First-principles data

* CsBaTeF (No. 129): HSE06 calculated Eg 2.06 eV
* NbIr2Al (No. 225): HSE06 calculated Eg 0.00 eV
* TaTi2SiC4 (No. 156), -4.5% biaxial strain in the (10-10) plane: r2SCAN+rVV10 calculated Eg 0.00 eV
* Te7O6F30 (No. 148): rVV10 calculated Eg 2.20 eV
* Ta4MoRuC2N4 (Cm), +0.5% biaxial strain in the (001) plane: HSE06 calculated Eg 0.00 eV
* Ti2Ru7 (No. 69): OFR2 calculated Eg 0.00 eV
* Th3P4-type Hf3N4: HISS calculated Eg 2.44 eV; vs expt.: band gap = 1.8 eV (at an unstated temperature, by x-ray absorption and emission)
* Pd4Cu3Ge (I4/mmm), -1.2% biaxial strain in the (001) plane: PBEsol calculated Eg 0.00 eV
* Y5ScIr3Pd3 (No. 44): LDA calculated Eg 0.00 eV
* HgSb2SeSCl2 (No. 8), +2% biaxial strain in the (100) plane: r2SCAN calculated Eg 1.32 eV
* TaV2Ge2 (No. 127), +2% uniaxial strain along [100], other dimensions held: PBEsol calculated Eg 0.00 eV
* Ti2Nb2WRu3 (No. 123): HSE06 calculated Eg 0.00 eV
* Sr5Ag (No. 123), -2% biaxial strain in the (100) plane: LDA calculated Eg 0.00 eV
* CdGaAlSe3Te (P1): HSE06 calculated Eg 2.54 eV
* YSi2 (No. 191), +1.12% shear strain between [1-100] and [11-20]: AM05 calculated Eg 0.00 eV; vs expt.: unstrained YSi2 (phase not stated): band gap = 0 eV (metallic, no gap)
* Mg2Ga2Te2Se3 (P-3m1): r2SCAN+rVV10 calculated Eg 0.00 eV